Calculated properties

Calculations on the (10-12) surface of C14 Laves phase ScTc2 (P63/mmc) with r2SCAN meta-GGA yield a surface energy of 2.4 J/m2.
Calculations on an OSr2Te(001) slab (P4/nmm) with r2SCAN meta-GGA yield a surface energy of 0.3 J/m2.
Calculations on Ca3GeN3 (R-3) with r2SCAN meta-GGA yield a computed band gap of 0.8 eV.
With HSE06 hybrid DFT, we obtain for BO3Sc (Cmcm) a computed least direct gap of 6.10 eV.
Calculations on B2Fe3 (P4/mbm) with r2SCAN meta-GGA yield a density of 7.12 g/cm³, an energy above competing phases of -4 meV/atom, a cohesive energy of 5.52 eV/atom and a states at Fermi level of 0.43 per eV per atom.
Calculations on GeHg2Se4 (I-4) with r²SCAN+rVV10 yield a shear modulus of 18 GPa and a Young's modulus of 47 GPa.
Calculations on SrI2 (Pnma) with derived from diffusion Monte Carlo on cohesion (with LDA's fixed nodes) and from the RPA on formation and cohesion (on r²SCAN's orbitals) yield a shortfall of the RPA's cohesive energy of 0.21 eV per atom.
Calculations on AuCsTe (Pmma) with HSE06+D3 yield a volume of 37 Å³/atom. When it is measured, the volume is 39.55 Å³/atom (diffraction).
Calculations on MgN2Ti (I4_1/amd) with r2SCAN meta-GGA yield a volume of 10 Å³/atom.
Calculations on a BMnSi(100) slab (P2_1/m) with r2SCAN meta-GGA yield a surface energy of 2.0 J/m2.
Calculations on ordered GaSb0.5P0.5 (P-4m2) with r²SCAN+rVV10 yield a density of 5.05 g/cm³ and a cohesive energy of 3.39 eV/atom.
With r2SCAN meta-GGA, we obtain for Cr8MnSe16Zn3 (R3m) a volume of 21 Å³/atom.
Calculations on Ruddlesden-Popper O4Sr2Ti with r²SCAN+rVV10 yield a density of 5.06 g/cm³, an energy above competing phases of -10 meV/atom and a cohesive energy of 6.30 eV/atom. In the lab, it shows a density of 4.7 g/cm³.
With r2SCAN meta-GGA, we obtain for a CoNdZn4(10-10) slab (P-6m2) a surface energy of 1.2 J/m2.
Calculations on an InKSe2(110) slab (I-42d) with r2SCAN meta-GGA yield an ionization energy of 5.4 eV.
Calculations on BrCl3Mo (C2/m) with r²SCAN+D4 yield a shear modulus of 9 GPa and a Young's modulus of 23 GPa.